Simulation summary

At the HSE06 level, Sc3Co2Ga (P4/mmm) (remark: doubtful) shows an atomic volume of 17 Å3/atom. At the LDA level, α-boron (R-3m, No. 166) (2.5 GPa) shows an atomic volume of 7 Å3/atom. Experimentally, B (R-3m) at ambient pressure has a volume of 7.32 Å³/atom (diffraction). At the r2SCAN level, D022 TaNi3 (I4/mmm) (-2.4% biaxial strain in the (001) plane) shows an atomic volume of 12 Å3/atom. Experiment gives unstrained TaNi3 (I4/mmm) a volume of 12.26 Å³/atom (diffraction). According to r2SCAN, MgAs$_2$ (I4$_1$22, No. 98) (2 GPa) has an atomic volume of 23 Å3/atom. According to rVV10, Al4TeSeS2 (No. 160) has an atomic volume of 25 Å3/atom. At the HSE06 level, Ta$_2$Ru (I4/mmm, No. 139) shows an atomic volume of 16 Å3/atom. At the r2SCAN0 level, Ag$_2$HgSnS$_3$Se (Cm, No. 8) shows an atomic volume of 25 Å3/atom. According to PET-OMAD-S (machine-learned potential), Zn$_6$S$_5$Se (C2/m, No. 12) has an atomic volume of 16 Å3/atom. According to MACE-MPA-0 (machine-learned potential), La$_2$AlSi (Pmc2$_1$, No. 26) has an atomic volume of 27 Å3/atom. At the r2SCAN level, TiTaCuC (R3m, No. 160) shows an atomic volume of 13 Å3/atom. At the LDA level, marcasite-type iron diselenide (4 GPa) shows an atomic volume of 15 Å3/atom. When FeSe2 (Pnnm) at ambient pressure is measured, the volume is 16.51 Å³/atom (148 K, diffraction). According to HISS, Mg$_3$Zr$_4$Al (P4/mmm, No. 123) has an atomic volume of 21 Å3/atom. At the MACE-MPA-0 (machine-learned potential) level, Sr$_2$Cu$_2$CdO$_2$Se$_2$ (I4/mmm, No. 139) shows an atomic volume of 19 Å3/atom. At the PBEsol level, InAl4PAs4 (Imm2) shows an atomic volume of 23 Å3/atom. According to PET-OMat-S (machine-learned potential), In3GaAs3Sb (Pm) (+1.5% uniaxial strain along [001]) has an atomic volume of 30 Å3/atom. At the PBEsol level, Al$_2$S$_3$ (aluminium sulphide) (Cc, No. 9) shows an atomic volume of 21 Å3/atom. According to r2SCAN, CuHg$_2$GaSe$_4$ (I-4, No. 82) has an atomic volume of 25 Å3/atom. According to r2SCAN, LuAgSn (P6$_3$mc, No. 186) has an atomic volume of 23 Å3/atom. According to PET-OMat-S (machine-learned potential), RbNaTeCl$_6$ (P312, No. 149) (uniaxial strain ∥ [1-100]: -1.2%) has an atomic volume of 35 Å3/atom. According to HSE06, HfPdCuGe$_2$ (I-4m2, No. 119) has an atomic volume of 16 Å3/atom. According to LDA, Pb$_4$CGe$_3$ (P3m1, No. 156) has an atomic volume of 26 Å3/atom. At the optPBE-vdW level, infinite-layer SrCuO$_2$ (under biaxial strain of +0.8% in the (001) plane) shows an atomic volume of 14 Å3/atom. According to HSE06, ZrNi$_2$Hg$_3$ (P6/mmm, No. 191) has an atomic volume of 18 Å3/atom. According to HSE06+D3(BJ), MoSTe (P-6m2) has an atomic volume of 20 Å3/atom. According to r2SCAN+SOC, A15 V3Pt (Pm-3n) has an atomic volume of 14 Å3/atom. In the lab, it shows a volume of 13.95 Å³/atom (diffraction). According to LDA, Nb$_3$WO$_8$ (Pm-3m, No. 221) (uniaxial strain ∥ [111]: +1.6%) has an atomic volume of 10 Å3/atom. At the PBEsol level, K$_3$CdH$_5$ (I4/mcm, No. 140) shows an atomic volume of 18 Å3/atom. At the PET-OMAD-S (machine-learned potential) level, TiCuAl$_6$ (Cmmm, No. 65) shows an atomic volume of 15 Å3/atom. According to rMS-RPBEl, Sc$_2$ZnIn (P4/mmm, No. 123) has an atomic volume of 21 Å3/atom. According to r2SCAN, B$_2$NP (Pmc2$_1$, No. 26) has an atomic volume of 9 Å3/atom. According to r2SCAN+rVV10, Sn$_2$PtSe$_6$ (P-31m, No. 162) has an atomic volume of 25 Å3/atom. According to PBEsol, YZrF6 (Fm-3m) (+1.5% uniaxial strain along [110]) has an atomic volume of 19 Å3/atom.